Calculated properties

Formula; Space group; Theory; Remark; Volume per atom [A^3/atom]; experiment
cubic strontium titanate; -; revPBE; -; 12; volume 11.85 Å³/atom (diffraction)
BaGa2Si2O8; C2/c; LDA; -; 14; volume 14.66 Å³/atom (diffraction)
CaFeSi₂O₆ hedenbergite; -; optB88-vdW; -; 11; volume 11.23 Å³/atom (100 K, diffraction)
tantalum nickel sulfide; Cmcm, No. 63; PBE; -; 22; -
B35 iron germanide; -; PET-OMat (a learned potential that was trained on PBE), at its own relaxed structure and not DFT's; -; 14; FeGe (P213): volume 12.89 Å³/atom (diffraction)
inverse Heusler Fe2CoSi; F-43m; HSE06; -; 12; -
downeyite (selenium dioxide); -; HSE06; -; 16; volume 14.58 Å³/atom (139 K, diffraction)
rubidium carbonate; P2₁/c, No. 14; revPBE; it relaxed far from the starting structure; 21; volume 17.97 Å³/atom (diffraction)
AuCu3-type TmIn₃; -; BLYP; -; 27; volume 23.72 Å³/atom (diffraction)
GdPd₃; Pm-3m, No. 221; r2SCAN; -; 17; volume 16.98 Å³/atom (diffraction)
Bi2Ge3O9; P63/m; BLYP; -; 17; volume 14.86 Å³/atom (diffraction)
Rb3Ti3O(PO4)3(P2O7); Pca21; HSE06; -; 14; -
Nb3Br8; R-3m; r2SCAN+D3; -; 26; volume 25.64 Å³/atom (diffraction)
Zn₃P₂S₈; P-4n2, No. 118; PBE0; -; 22; volume 21.31 Å³/atom (diffraction)
fangite (Tl₃AsS₄); -; B3LYP; it relaxed far from the starting structure; 34; volume 27.39 Å³/atom (diffraction)
antifluorite sodium sulfide; -; HSEsol; -; 23; volume 23.39 Å³/atom (diffraction)